First-principles data

Compound & Symmetry & System & Theory & Remark & Calculated electronic band gap [eV] & expt. \\
\hline
tetragonal potassium niobate & P4mm, No. 99 & - & PBE0@PBE & - & 4.15 & - \\
cubic CsPbBr3 & Pm-3m & - & GW (G₀W₀@PBE) & - & 2.58 & - \\
rhombohedral NiCoNb2Si2 & R-3m, No. 166 & - & AM05 & - & 0.00 & - \\
tetragonal Sc2CdS4 & I-4, No. 82 & - & r2SCAN & - & 2.71 & Sc2CdS4 (spinel, Fd-3m): optical gap 2.3 eV (optical absorption) \\
hexagonal Al2CuHgO4 & P-6m2, No. 187 & - & HSE06+D3(BJ)-ATM & - & 0.00 & - \\
stannite CZTSe & - & - & revPBE & - & 0.00 & Cu2ZnSnSe4 (kesterite): band gap 1.0 eV (direct) \\
hexagonal Pd5Ca & P6/mmm, No. 191 & on the lattice of CaCu5 & PBEsol & - & 0.00 & - \\
tetragonal NiFeN & P4/mmm, No. 123 & +0.5% biaxial strain in the (001) plane & r2SCAN & - & 0.00 & - \\
tetragonal MoW2Ge3Si3 & I4mm, No. 107 & +1% biaxial strain in the (001) plane & WC & - & 0.00 & - \\
hexagonal tungsten dinitride & P63/mmc, No. 194 & +2.4% uniaxial strain along [0001] & PBE0@PBE & - & 2.31 & - \\
AsSbSTe2 & R3m & at 3 GPa & HSE06@PBE & doubtful: the step to a band edge, which was taken from another method's bands, may not hold here & 0.19 & - \\
K2PbCdCl6 & P4/mmm & - & HSE06@PBE & - & 1.72 & - \\
rhombohedral LiHSbNbO6 & R3, No. 146 & - & PBE & - & 2.51 & - \\
antimony & - & nanosheet, +1% biaxial strain in its plane & LDA+SOC & - & 0.21 & - \\
cubic cuprous oxide & Pn-3m, No. 224 & -0.75% uniaxial strain along [001] & LDA+U & - & 0.80 & unstrained Cu2O (Pn-3m): band gap 2.2 eV (0 K) \\
zinc-blende gallium antimonide & F-43m, No. 216 & - & revTPSS & - & 0.19 & band gap 0.72 eV (cubic, 300 K) \\
orthorhombic GeSi2O6 & C222, No. 21 & -1.5% uniaxial strain along [001] & LDA & - & 4.63 & - \\
rock-salt RbF & Fm-3m & -2% biaxial strain in the (110) plane & HSE06@PBE & - & 7.60 & unstrained RbF (Fm-3m): band gap 10.3 eV \\
trigonal MoWB4 & P-3m1, No. 164 & P-3m1 order with 0% unlike pairs & SCAN & - & 0.00 & - \\
γ-Si3N4 & Fd-3m & - & HSE06@PBE & - & 4.67 & band gap 5.05 eV (γ, spinel) \\
monoclinic ZnHgSeTe & P2, No. 3 & +1.5% biaxial strain in the (001) plane & PBE+D3(BJ) & doubtful: so small a gap may close between the k-points & 0.02 & - \\
RbGeBr2I & P4/mmm & at 8 GPa & PBE+D3(BJ)-ATM & - & 0.00 & - \\
CdZn & Fd-3m & - & PBE & - & 0.00 & - \\
CaSc2Si2O8 & P-3c1 & on the lattice of CaGa2Si2O8 & PBEsol0 & - & 7.21 & - \\